Calculated properties

Si3C(11-20) surface (R3m), 4.9 Å film
functional: GGA-PBEsol
mean distance to the nearest neighbour: 1.977 Å
distance between the film's outermost nuclei: 4.488 Å
shortest distance between two atoms: 1.806 Å

SnGeSe2S2, 2D slab
functional: LAK
electron affinity: 5.44 eV

PtZrS2Se2, 2D slab
functional: SCAN
remark: doubtful
ionization potential: 6.15 eV

Zn2PI (P3m1)
functional: PET-OMAD-S (machine-learned potential)
formation energy: -0.31 eV/atom

Sr2TiNbO6 (strontium titanium niobium oxide) (P4/mmm), Pb_Ti, 1 in 4
functional: GGA-PBEsol
density of states within about 0.4 eV of the Fermi level: 0.205 states/eV per atom

monoclinic zirconia
functional: B3LYP
theoretical widest gap near the Fermi level: 5.534 eV
theoretical gap between filled and empty levels: 5.534 eV
experiment: band gap = 5.5 eV

La3ScO6 (lanthanum scandium oxide) (Amm2), F_O (next to 5 La, 2 O and 1 Sc), 8.33% F
functional: r²SCAN
lattice constant a: 3.903 Å
lattice constant b: 9.532 Å
lattice constant c: 8.537 Å
mean distance from the doped site to its 8 nearest neighbours: 2.714 Å
change in volume per atom: 1.202 %

W2Zn2CaSr3O12 (P1)
functional: LDA
remark: doubtful
electron effective mass: 1.98 m_e